Computed values

Q: What does r2SCAN+rVV10 give for monoclinic SbB$_3$O$_6$ (space group C2)?
A: The volume is 11 Å³/atom.

Q: What does PBEsol give for tetragonal Al$_3$Fe$_2$ (space group I4/mmm)?
A: The volume is 12 Å³/atom.

Experimentally, MgO (Fm-3m) has a volume of 9.34 Å³/atom (diffraction).
Task: estimate the r2SCAN+rVV10 result for rock salt MgO.
Answer: volume 9 Å³/atom

Task: estimate the HSE06 result for monoclinic Y$_7$LaO$_{12}$ (space group C2/c).
Answer: volume 15 Å³/atom

In experiments on Ni2B (I4/mcm), the volume is 8.82 Å³/atom (diffraction).
Task: estimate the PBEsol result for tetragonal Ni$_2$B (space group I4/mcm).
Answer: volume 8 Å³/atom

Q: What does r2SCAN+U give for Cu15Mg8GeO32 (space group C2/m)?
A: The volume is 11 Å³/atom.

Q: What does r2SCAN give for rhombohedral AlSc$_{16}$Ge$_{15}$O$_{56}$ (space group R$\bar{3}$m)?
A: The volume is 10 Å³/atom.

Task: estimate the r2SCAN result for cubic Ni$_{16}$Nb$_6$Ge$_7$ (space group Fm$\bar{3}$m).
Answer: volume 13 Å³/atom

Q: What does r2SCAN+rVV10 give for rhombohedral In$_2$Sc$_2$N (space group R$\bar{3}$m)?
A: The volume is 19 Å³/atom.

Q: What does r2SCAN give for orthorhombic AlCdAgTe$_3$ (space group C222$_1$)?
A: The volume is 32 Å³/atom.

Experiment gives Zr2Ga (I4/mcm) a volume of 20.39 Å³/atom (diffraction).
Q: What does r2SCAN give for Zr2Ga (space group I4/mcm)?
A: The volume is 20 Å³/atom.

Experimentally, K2Si4O9 (P63/m) has a volume of 12.00 Å³/atom (diffraction).
Task: estimate the HSE06 result for triclinic K$_2$Si$_4$O$_9$ (space group P$\bar{1}$).
Answer: volume 16 Å³/atom

Q: What does r2SCAN give for orthorhombic Be$_2$ZnS$_3$ (space group Cmc2$_1$)?
A: The volume is 16 Å³/atom.

Q: What does r2SCAN+U+rVV10 give for monoclinic Mo$_7$CrBr$_{16}$Cl$_8$ (space group Cm)?
A: The volume is 28 Å³/atom.

Q: What does r2SCAN+rVV10 give for tetragonal HgNa$_2$SiTe$_4$ (space group I$\bar{4}$2m)?
A: The volume is 29 Å³/atom.

Task: estimate the r2SCAN result for monoclinic Ca$_6$Ge$_2$O (space group P2$_1$/c).
Answer: volume 25 Å³/atom

Q: What does r2SCAN give for Tb4Ag4Al8H (space group P2) (no spin)?
A: The volume is 19 Å³/atom.

Task: estimate the r2SCAN result for Ba6CeO8 (space group Fm-3m).
Answer: volume 22 Å³/atom

Q: What does r2SCAN give for MgPt2 (space group I41/amd)?
A: The volume is 15 Å³/atom.

Measurements on LuS (Fm-3m) find a volume of 18.85 Å³/atom (diffraction).
Q: What does r2SCAN give for rock salt LuS (space group Fm$\bar{3}$m)?
A: The volume is 19 Å³/atom.

Task: estimate the r2SCAN+rVV10 result for monoclinic Zr$_3$Ba$_2$S$_8$ (space group C2/m).
Answer: volume 26 Å³/atom

Q: What does PBEsol give for orthorhombic BeCoNb (space group Imma)?
A: The volume is 12 Å³/atom.

Q: What does r2SCAN give for Hf3NiGe3 (space group C2/m)?
A: The volume is 17 Å³/atom.

Q: What does r2SCAN+rVV10 give for monoclinic LiGa(BO$_3$)(OH)·H$_2$O (space group Cc)?
A: The volume is 11 Å³/atom.

Q: What does r2SCAN give for hexagonal Al$_3$IrNb$_2$ (space group P6$_3$/mmc)?
A: The volume is 15 Å³/atom.

Task: estimate the HSE06 result for NaLaScSbO6 (space group Pc).
Answer: volume 13 Å³/atom

Q: What does r2SCAN give for orthorhombic HeTi$_6$Cr$_6$As$_6$ (space group Amm2) (no spin)?
A: The volume is 14 Å³/atom.

Task: estimate the r2SCAN result for trigonal Hf$_6$N (space group P$\bar{3}$1m).
Answer: volume 20 Å³/atom

Q: What does r2SCAN+rVV10 give for triclinic In$_8$AgAs$_7$S$_{32}$ (space group P1)?
A: The volume is 25 Å³/atom.

Task: estimate the r2SCAN result for NiOs (space group P4/mmm).
Answer: volume 12 Å³/atom

Task: estimate the r2SCAN+rVV10 result for Ti3Sn (space group Pm-3m) (no spin).
Answer: volume 18 Å³/atom

When MgTe2 (Pa-3) is measured, the volume is 28.89 Å³/atom (diffraction).
Task: estimate the r2SCAN+rVV10 result for pyrite-type MgTe$_2$.
Answer: volume 29 Å³/atom